Computed values

[DFT-PBEsol] InRh₄NbMg₂ (P4/mmm, tetragonal): volume = 15.2 Å^3/atom
[AM05] GaAl₄N₅ (Immm, orthorhombic): volume = 8.5 Å^3/atom
[DFT-r2SCAN] Al₂Fe₃Hf (Cmmm, orthorhombic) (remark: doubtful: the cell isn't fully relaxed): volume = 13.6 Å^3/atom
[DFT (LDA)] ZnHg₄Se₂Te₃ (R3m, rhombohedral): volume = 30.3 Å^3/atom
[DFT-HSE06] ScGaAl2N4 (P2/m): volume = 9.3 Å^3/atom
[DFT (LDA)] A15 V3Ga (Pm-3n): volume = 12.8 Å^3/atom
[r2SCAN+SOC] L10 CuAu (P4/mmm, tetragonal), +1% uniaxial strain along [100]: volume = 14.5 Å^3/atom; vs experimental value: unstrained CuAu (P4/mmm): volume = 14.39 Å³/atom (diffraction)
[PET-OMat-S (machine-learned potential)] D022 Ni₃Nb, +1% uniaxial strain along [110]: volume = 12.4 Å^3/atom; vs experimental value: unstrained Ni3Nb (I4/mmm): volume = 12.14 Å³/atom (diffraction)
[SevenNet-l3i5 (machine-learned potential)] HgMgS₂ (Pmn2₁, orthorhombic): volume = 23.2 Å^3/atom
[DFT (LDA)] Ca4NPTe (Cmcm): volume = 23.0 Å^3/atom
[DFT-PBEsol] barium hexafluorotitanate (BaTiF₆) (R3̄m, rhombohedral), +2.4% uniaxial strain along [11-20]: volume = 14.3 Å^3/atom
[rigid-ion Morse (force field)] rhombohedral CuScO₂, +0.5% biaxial strain in the (11-20) plane: volume = 12.8 Å^3/atom; vs experimental value: unstrained CuScO2 (R-3m): volume = 12.75 Å³/atom (diffraction)
[DFT-HSE06] NbInS₄ (P2/c, monoclinic): volume = 21.5 Å^3/atom
[MACE-MPA-0 (machine-learned potential)] InScY₂N₄ (Pmmm, orthorhombic), at 10 GPa: volume = 12.9 Å^3/atom
[DFT (LDA)] In2B2NSb3 (P3m1): volume = 20.4 Å^3/atom
[PET-MAD-S 1.6 (machine-learned potential)] Al₂La₂S (R3̄m, rhombohedral): volume = 25.9 Å^3/atom